DFT results

## DyBi2O4I (space group P4/mmm)
PBE results
net magnetic moment: 0.6 μB per atom

## L12 Fe3Ni, -0.5% axial strain in the [001] direction
PBEsol results
net magnetic moment: 1.5 μB per atom

## Fe4In3C2 (space group P4/mmm)
PBE results
net magnetic moment: 0.7 μB per atom

## FeCoPtNi (space group Pmmm), under +1.8% shear between [001] and [010]
revPBE results
net magnetic moment: 1.4 μB per atom
observed: unstrained Fe0.25Co0.25Ni0.25Pt0.25 (alloy, Fm-3m): saturation moment per atom 1.456 μB (50 K, isothermal magnetization curve)

## Fe5Co4Ni (space group P4/mmm), (001)-plane biaxial strain: -0.5%
PBEsol results
net magnetic moment: 2.1 μB per atom
observed: unstrained Fe5Co4Ni (alloy, Im-3m): saturation moment per atom 2.126 μB (300 K, VSM saturation at room temperature)

## NiAs-type CrTe (space group P63/mmc), -1% biaxial strain in the (0001) plane
BLYP results
net magnetic moment: 2.0 μB per atom
observed: unstrained CrTe (P63/mmc): saturation moment per atom 1.25 μB (0 K)

## CrSe2 (space group P-3m1), -1.5% biaxial strain in the (0001) plane
vdW-DF-cx results
net magnetic moment: 0.7 μB per atom

## MnSnO3 (space group R3c), -4.5% biaxial strain in the (0001) plane
PBEsol results
net magnetic moment: 0.0 μB per atom

## CoPd3Ni2 (space group Amm2), +3% biaxial strain in the (001) plane
LDA results
net magnetic moment: 0.7 μB per atom

## HfVSe4 (space group P2/m), external pressure of 4 GPa
PBE results
net magnetic moment: 0.2 μB per atom

## TiBrCl (space group P4/nmm)
optB86b-vdW results
net magnetic moment: 0.7 μB per atom

## Co2Au3 (space group R-3m), same cell size and shape as Co2Cu3
PBE results
net magnetic moment: 0.6 μB per atom